First-principles data

Compound; Space group; Case; Functional; Remark; Result; expt.
In3Se2S2(010) surface; C2/m; film thickness 7.7 Å; r2SCAN; -; ionization potential (IP) 6.03 eV; -
W4Ta3(101) surface; I4/mmm; film thickness 9.5 Å; r2SCAN+SOC; -; work function φ 4.09 eV; -
In3Te(001) surface; Pnma; film thickness 16.1 Å; PBEsol; doubtful; density of electronic states g(E) within roughly 0.2 eV on either side of the Fermi level 0.362 states/eV per atom; -
MoV2Ge2; P4/mbm; -; TM; -; cell volume per atom 14.2 Å³ per atom; -
ordered In0.5Ga0.5N(100) surface; Pmc21; film thickness 8.3 Å; HSE06; -; computed band gap E_g 1.69 eV; In0.5Ga0.5N (alloy, wurtzite, P63mc): band gap 1.75 eV (film, 295 K, optical absorption)
VTi4N4; I4/m; -; HSE06; doubtful: it includes the strain energy of another functional's geometry; enthalpy of formation -1.65 eV/atom; -
YRhZn4; F-43m; Sc substituting for Y, 1 in 4; HSE06; -; "computed largest eigenvalue gap in the neighborhood of the Fermi level 0.317 eV; computed HOMO-LUMO energy gap ΔE_HL 0.317 eV"; -
TaWS4; R3m; neutral Ta-on-W antisite, 24-atom cell, from the pure elements; GAM; doubtful: it includes the strain energy of another functional's geometry; E_f -0.75 eV; -
A-type Y2O3; P-3m1; P substituting for O (6-fold site), 1 in 27; PBEsol; -; "net spin magnetization integrated over the cell 1 μ_B; largest local magnetic moment (spin contribution) 0.496 μ_B"; -
LaCs3I6; P42/m; Y dopant on a La site (Y_La), substituted fraction x = 1/4; r2SCAN; -; "computed largest eigenvalue gap in the neighborhood of the Fermi level 3.636 eV; computed HOMO-LUMO energy gap ΔE_HL 3.636 eV"; -
Mo2Hf2C3Si; P3m1; P dopant on a C site (P_C) (site 1 of 6), 16.7% P doping; LAK; -; density of electronic states g(E) within roughly 0.4 eV on either side of the Fermi level 0.413 states/eV per atom; -
η-carbide-type Ni2Ti4O; -; Fe dopant on a Ni site (Fe_Ni), substituted fraction x = 1/8; r2SCAN; -; "density of electronic states g(E) within roughly 0.4 eV on either side of the Fermi level 0.784 states/eV per atom; spin polarization near E_F 19.64 %; net spin magnetization integrated over the cell 8.725 μ_B; largest local magnetic moment (spin contribution) 1.994 μ_B"; -
Na3CrO4; I-42m; (100) surface, 5.0 Å film; PBEsol+DMFT; -; "long-time d-shell moment in the paramagnet (maximum over sites) 0.964 μ_B; max. d-shell μ_inst 1.780 μ_B"; -
Co3Ta; P63/mmc; -; HSEsol; -; density of electronic states g(E) within roughly 0.2 eV on either side of the Fermi level 0.526 states/eV per atom; -
WZnF6; R-3; -; r2SCAN; -; "a 5.009 angstrom; unit-cell parameter c 14.23 angstrom"; -
scandium(III) telluride; Immm; neutral interstitial F atom (F_i), Te-rich environment, 45 atoms per supercell; HSE06; doubtful: it includes the strain energy of another functional's geometry; E_f -2.19 eV; -